Simulation summary

HSE06 gives cubic antiperovskite Sr3NSb a theoretical min. direct gap of 0.932 eV. As measured, it has a band gap of 1.15 eV (powder, diffuse reflectance).

PBE+D3 gives hexagonal Li3P [P63/mmc, No. 194] a theoretical min. direct gap of 2.108 eV.

PBEsol predicts that CdTe has a theoretical min. direct gap of 0.675 eV. When it is measured, the band gap is 1.51 eV (single crystal, 300 K, optical absorption).

PBEsol predicts that Zn2SSe [P-4m2] (-3% biaxial strain in the (001) plane, other dimensions held) has a theoretical min. direct gap of 1.744 eV.

PBE gives antifluorite Rb2S [Fm-3m, No. 225] (+0.75% strain applied along the [001] axis) a theoretical min. direct gap of 2.368 eV.

HSE06 predicts that KScO2 [R-3m] has a theoretical min. direct gap of 5.844 eV.

PBEsol gives Bi2O2Se [I4/mmm, No. 139] ((001)-plane biaxial strain: +0.75%) a theoretical min. direct gap of 1.333 eV.

LDA predicts that AlB2P2As [I-4m2] (+1.5% uniaxial strain along [001]) has a theoretical min. direct gap of 0.688 eV.

LDA gives SnCl4 [I4/mmm, No. 139] a theoretical min. direct gap of 1.351 eV.

GW (G0W0@PBE) gives MgNaAs [P4/nmm, No. 129] ((001)-plane biaxial strain: +2%) a theoretical min. direct gap of 1.799 eV.

GW (G0W0@PBEsol) gives B4 MgO (at the lattice parameters of ZnO) a theoretical min. direct gap of 5.964 eV. In the lab, unstrained MgO (Fm-3m) shows a band gap of 7.8 eV.

HSE06 gives AlN ((0001) biaxial strain, ε_∥ = +2.4%, ε_⊥ = 0) a theoretical min. direct gap of 4.923 eV. When unstrained AlN (adamantine, P63mc) is measured, the band gap is 6.2 eV (300 K).

HSE06@PBE predicts that 3C-SiC [F-43m] (+4.5% biaxial strain in the (110) plane, other dimensions held) has a theoretical min. direct gap of 5.154 eV. When unstrained SiC (3C, F-43m) is measured, the smallest direct gap is 6.0 eV (298 K).

SCAN predicts that RbCaAs [P4/nmm] has a theoretical min. direct gap of 2.083 eV.

GW (G0W0@PBE) gives CaI2 [Pnnm, No. 58] a theoretical min. direct gap of 5.521 eV.

PBEsol predicts that GaAlAs2 [P3m1] (at 8 GPa) has a theoretical min. direct gap of 1.147 eV.

HSE06@PBE gives WSe2 [R3m, No. 160] (at the lattice parameters of WS2) a theoretical min. direct gap of 2.153 eV. As measured, unstrained WSe2 (2H, P63/mmc) has a smallest direct gap of 1.71 eV (77 K, A exciton transition energy, exciton binding not added).

LDA gives CsBr2F [P4/mmm] a theoretical min. direct gap of 1.694 eV.

PBEsol predicts that GaAs (+1.5% strain applied along the [001] axis) has a theoretical min. direct gap of 0.296 eV. Measurements on unstrained GaAs (sphalerite, F-43m) find a band gap of 1.42 eV (298 K).

PBEsol gives wurtzite ZnO [P63mc] (+1.2% biaxial strain in the (0001) plane) a theoretical min. direct gap of 0.693 eV. Experimentally, unstrained ZnO (P63mc) has a band gap of 3.37 eV (300 K).

PBE0@PBE predicts that rutile GeO2 [P42/mnm] (+4.5% biaxial strain in the (100) plane) has a theoretical min. direct gap of 3.220 eV. As measured, unstrained GeO2 (rutile, P42/mnm) has a band gap of 4.68 eV.

GW (G0W0@PBE) predicts that ordered Mg0.5Hg0.5S [P-4m2, No. 115] ((001)-plane biaxial strain: -1%) has a theoretical min. direct gap of 1.980 eV.

GW (G0W0@PBE) predicts that CuAu-ordered GaP0.5As0.5 has a theoretical min. direct gap of 1.875 eV. Experiment gives GaP0.5As0.5 (alloy, F-43m) a smallest direct gap of 2.04 eV (polycrystal, 1e+17 carriers per cm³, 300 K, electroreflectance).

LDA predicts that ceria (CeO2) [Fm-3m, No. 225] ((001)-plane biaxial strain: +1.5%) has a theoretical min. direct gap of 1.854 eV. Experimentally, unstrained CeO2 (cubic fluorite, Fm-3m) has a smallest direct gap of 3.27 eV (powder, UV-vis absorption).